Computed values

Task: estimate the PBEsol+D3 result for Ga2GeTe [I-42d].
Answer: volume 26 Å³ per atom

Task: estimate the SevenNet-0 (machine-learned potential) result for BaCu2Sn [R-3m].
Answer: volume 25 Å³ per atom

Task: estimate the HSE06+D3(BJ) result for hexagonal Mo₂ZrWS₈ [P6̄m2, No. 187].
Answer: volume 18 Å³ per atom

Task: estimate the HSE06 result for Ti2Nb3Fe [R-3m].
Answer: volume 17 Å³ per atom

Task: estimate the PBEsol result for tetragonal GaIr₂Zr [I4/mmm, No. 139].
Answer: volume 16 Å³ per atom

Q: What does r2SCAN give for hexagonal InCu [P6₃/mmc, No. 194]?
A: The volume is 19 Å³ per atom.

Q: What does r2SCAN give for monoclinic Al₂Ga₂Sr₂TeS₇ [Cm, No. 8] (-2.4% uniaxial strain along [100])?
A: The volume is 25 Å³ per atom.

Task: estimate the HSE06 result for ilmenite-type NiTiO₃ (remark: not the ground state).
Answer: volume 10 Å³ per atom
In the lab, NiTiO3 (R-3) shows a volume of 10.08 Å³/atom (diffraction).